* high-pressure cubic PdF2: BEEF-vdW average DOS within approximately ±0.4 eV of the Fermi level 0.825 states/eV per atom
* Ti3SiC (space group Pm-3m, No. 221): rSCAN average DOS within approximately ±0.2 eV of the Fermi level 0.932 states/eV per atom
* sellaite (MgF2), (110)-plane biaxial strain: +2%: hybrid DFT (HSE06) calculated smallest direct gap 9.217 eV; vs experiment: unstrained MgF2 (P42/mnm): optical gap 11.8 eV (single crystal)
* Mg2MoO4 (space group C2/c, No. 15): GW (G0W0@HSE06) calculated E_gap 2.69 eV
* Ag2HgSiSe3Te (space group Cm, No. 8), +1.5% biaxial strain in (010), no Poisson relaxation: HSE12s calculated E_gap 0.77 eV
* scheelite-type SrMoO4: rVV10 hole conductivity effective mass (directional harmonic mean) 2.530 mₑ
* NbRu5CoAl5 (space group I-4m2, No. 119), at p = 3 GPa: DFT (PBEsol) average DOS within approximately ±0.4 eV of the Fermi level 0.580 states/eV per atom
* Cu4SiGeS6 (space group P1, No. 1): MS2 electron band mass 0.21 mₑ
* WRh7 (space group Fm-3m, No. 225): hybrid DFT (HSE06) (remark: doubtful: it includes the strain energy of another functional's geometry) heat of formation -0.14 eV atom⁻¹
* NaBa2O6Br (space group Fm-3m, No. 225): DFT (PBEsol) (remark: without LO-TO splitting) highest phonon wavenumber at q = 0 (without LO–TO splitting) 656 cm⁻¹
* MgCdSTe (space group R3m): DFT (PBEsol) elastic stiffness constant C13 31.81 GPa, elastic stiffness constant C33 77.19 GPa, elastic stiffness constant C44 12.30 GPa, Hill-averaged Poisson ratio 0.355, isotropic aggregate VP 3.903 km s⁻¹, polycrystalline shear wave velocity 1.852 km s⁻¹
* MnAu4In3 (space group I4/mmm, No. 139): PBEsol+DMFT largest screened d-shell local moment in the paramagnetic phase 3.778 μ_B, max. instantaneous d moment 3.865 μ_B
* HgCl2 (space group Pnma): B3LYP calculated smallest direct gap 4.569 eV; vs experiment: band gap 4.4 eV
* Ni2MnFe (space group P4/mmm, No. 123): HSE12 (remark: doubtful: it includes the strain energy of another functional's geometry) energy relative to the ordered Pmmm structure 58.57 meV/atom
* Ga2SbNAs2 (space group P3m1), on the lattice of Ga2AlNAs2: hybrid DFT (HSE06) average DOS within approximately ±0.4 eV of the Fermi level 0.286 states/eV per atom
* BaYAgSe3 (space group Cmcm): DFT (r2SCAN) a-axis lattice constant 4.274 Å, cell parameter along the b axis 14.22 Å, lattice parameter c 10.75 Å, mass per unit volume 5.808 g/cc, average distance from each atom to its closest neighbor 2.772 Å, shortest bond length from Ag to its first coordination sphere 2.612 Å; vs experiment: a = 4.239, b = 14.03, c = 10.636 Å (diffraction, on the paper's own axes)